Simulation summary

## paraelectric NbLiO3 (R-3c)
HSE06 results
calculated min. direct gap: 4.07 eV
bandgap calculated with spin–orbit coupling (SOC): 3.96 eV
experiment: NbLiO3 (R3c): smallest direct gap = 4.12 eV (optical absorption), band gap = 4.0 eV (approximate value)

## HgBeO2 (P21)
r2SCAN+rVV10 results
calculated min. direct gap: 1.51 eV